| formula | space group | method | ΔHf [eV per atom] | observed |
|---|---|---|---|---|
| orthorhombic CsLa3SnTe3 | Pmmn, no. 59 | r2SCAN+rVV10 | -1.6 | - |
| orthorhombic Be2Si2SbAs3 | Pmma, no. 51 | r²SCAN | -0.2 | - |
| triclinic Sb32O47Se | P1, no. 1 | r2SCANh | -1.3 | - |
| hexagonal Hf3WC4 | P63/mmc, no. 194 | r²SCAN | -0.8 | - |
| orthorhombic La12ZrPd12Sn11 | Amm2, no. 38 | r²SCAN | -0.9 | - |
| rhombohedral RuPt3 | R-3m, no. 166 | r²SCAN | 0.0 | - |
| cubic Ba26MgO27 | Fm-3m, no. 225 | r2SCAN0 | -2.7 | - |
| trigonal B6AsN4 | P3, no. 143 | r²SCAN | -0.9 | - |
| Cu11Hg6CdSn5BTe24 | P1 | HSEsol | -0.2 | - |
| Ti4Pb2C3 | P-3m1 | r²SCAN | -0.7 | - |
| MoP2S | P-1 | r²SCAN | -0.5 | - |
| Mg4TiGe3O12 | R-3 | r²SCAN | -2.6 | - |
| orthorhombic NaTaN2 | Pna21, no. 33 | r²SCAN | -1.1 | - |
| orthorhombic Re4MnIr5 | Pmma, no. 51 | r²SCAN | -0.3 | - |
| HfZrSe3S | P3m1 | HSE06 | -1.6 | - |
| Li4Ba2Cu11 | P-3m1 | r2SCAN+rVV10 | 0.0 | - |
| cubic ScPt2Al | Fm-3m, no. 225 | PBEsol | -1.1 | - |
| Ni2AsTe | P-6m2 | r²SCAN | -0.2 | - |
| monoclinic LiCu3Sn2O6 | C2/m, no. 12 | r²SCAN | -1.4 | - |
| stillwellite-type BaBAsO5 | - | r²SCAN | -2.4 | - |
| trigonal Ga2AlSe3 | P-31m, no. 162 | r2SCAN+rVV10 | -0.7 | - |
| cubic RuSi64 | P-43m, no. 215 | r²SCAN | 0.0 | - |
| triclinic Ba2NiGe2 | P-1, no. 2 | r²SCAN | -0.5 | - |
| hexagonal Sr3Zr4Zn10 | P-6m2, no. 187 | r2SCAN+rVV10 | -0.3 | - |
| tetragonal TlSc(AsO4)2 | I-4m2, no. 119 | r2SCAN+rVV10 | -1.8 | - |
| triclinic Li11Sr4Ca4CuP4N16 | P1, no. 1 | HSE06 | -0.9 | - |
| ThSn2O6 | C2/m | r²SCAN | -2.6 | - |
| cubic Sc4NiPd3 | Im-3m, no. 229 | r²SCAN | -0.8 | - |
| hexagonal BaTe | P63/mmc, no. 194 | r2SCAN+rVV10 | -2.1 | BaTe (Fm-3m): formation enthalpy -64.4 kcal/mol (298 K) |
| hexagonal Rb3GdSc2O6 | P6322, no. 182 | r²SCAN | -2.9 | - |
| γ-TiCu | P4/nmm, no. 129 | r²SCAN | -0.1 | formation enthalpy -0.0995 eV/atom (powder, high-temperature calorimetry) |
| orthorhombic PdAlO4 | Cmmm, no. 65 | r²SCAN | -1.5 | - |